PBEsol predicts that Ga1 In1 Sb2 [P3m1, No. 156] (uniaxial [0001] strain of -3%) has a cell parameter a of 4.485 Å, a unit-cell parameter c of 7.134 Å, a mass density of 5.721 g/cc, a mean NN distance of 2.679 Å, a shortest Sb nearest-neighbour distance of 2.626 Å and a distance from antimony to the furthest atom in its first coordination sphere of 2.784 Å.

PET-OMat-S (machine-learned potential) gives S5 Se1 Ti6 [P-6m2, No. 187] ((0001) biaxial strain, ε = +1.5%) an atomic volume of 15.5 Å³/atom.

r²SCAN predicts that Mg2TiSiO6 [Cm] (remark: doubtful) has a cell parameter a of 12.84 Å.

PBE predicts that Ge2 Se1 Te1 [R-3m, No. 166] has an atomic volume of 24.9 Å³/atom.

PBEsol gives Cd1 Te2 Zn1 [P3m1, No. 156] ((0001) biaxial strain, ε = +0.8%) a mh* (harmonic average over directions) of 0.196 mₑ, an E_strain of 0.841 meV per atom and a half-trace of the in-plane stress tensor (compression negative) of 0.636 GPa.

AM05 predicts that PbZrO3 (lead zirconate) [Amm2, No. 38] (remark: doubtful: it includes the strain energy of another functional's geometry) has a formation energy per atom of -2.53 eV atom⁻¹.

PBEsol+D3 gives Cd1 Se1 Te1 Zn1 [Pm, No. 6] ((001) biaxial strain, ε = +2%) a conduction-band effective mass of 0.06 mₑ.

LDA predicts that Al1 In1 N10 Sc8 [R-3m, No. 166] has a calculated VBM–CBM gap of 0.20 eV.

PBE+D3(BJ) predicts that LuOI (lutetium oxyiodide) [P4/nmm, No. 129] (under biaxial strain of +2% in the (001) plane, other dimensions fixed) has a mean NN distance of 2.604 Å, a shortest I nearest-neighbour distance of 3.355 Å and a distance from iodine to the furthest atom in its first coordination sphere of 4.260 Å.

HSE06 predicts that 1T-PtSSe has a calculated VBM–CBM gap of 0.00 eV.

HSE06@PBE predicts that rock-salt sodium bromide ((001) biaxial strain, ε = +1.2%) has a calculated VBM–CBM gap of 5.11 eV. Measurements on unstrained NaBr (rock-salt, Fm-3m) find a band gap of 7.5 eV (approximate).

PBEsol gives Ge1 Pb1 Se4 Zn1 [I-4, No. 82] a formation energy per atom of -0.31 eV atom⁻¹.

PBEsol predicts that Al1 Na1 Te2 [I4/mcm, No. 140] has an atomic volume of 28.0 Å³/atom.

r2SCAN+rVV10 predicts that Co1 Ni1 [Pm-3m, No. 221] (remark: doubtful: the cell is unstable against strain in DFT) has a compression modulus of 188 GPa.

PBEsol predicts that Ag1 Al2 Cu1 [P-3m1, No. 164] has an atomic volume of 16.6 Å³/atom.

GLLB-SC gives a two-dimensional (2D) nanosheet of InTe (indium monotelluride) (ε_biax = +2% in plane) a calculated minimum direct energy gap of 1.880 eV.

SevenNet-l3i5 (machine-learned potential) predicts that double perovskite Ba2CoMoO6 ((001) biaxial strain, ε = -2%) has an atomic volume of 13.8 Å³/atom. In experiments on unstrained Ba2CoMoO6 (Fm-3m), the volume is 13.22 Å³/atom (diffraction).

PBEsol gives β-sodium disulfide a calculated minimum direct energy gap of 1.227 eV.

r²SCAN predicts that N3 Nb2 V1 [P-6m2, No. 187] has a near-Fermi-level density of states (DOS, window half-width ≈ 0.2 eV) of 0.115 states/eV per atom.

PBE gives MgSc2C2 [P-6m2] a lowest Γ-point phonon frequency excluding acoustic modes (imaginary reported as negative) of 101.8 cm⁻¹.

PBEsol predicts that Ga5 Pt1 W2 [P4/mmm, No. 123] (lattice parameters set to W2PtAl5 values) has a near-Fermi-level density of states (DOS, window half-width ≈ 0.2 eV) of 0.613 states/eV per atom.

PBE+D3(BJ) gives C1 Ge1 Si2 [P3m1, No. 156] (remark: doubtful: it includes the strain energy of another functional's geometry) a formation energy per atom of 0.33 eV atom⁻¹.

PBEsol predicts that Br1 Cu2 N1 [P-4m2, No. 115] has a mass density of 5.803 g/cc, a mean NN distance of 2.065 Å, a cell parameter a of 3.293 Å, a unit-cell parameter c of 5.831 Å and a ⟨d⟩ from the Br site to its 4 NNs of 2.574 Å.

PBEsol gives Hg6 S2 Se1 Te3 [Cm, No. 8] ((001) biaxial strain, ε = +2%) a calculated VBM–CBM gap of 0.00 eV.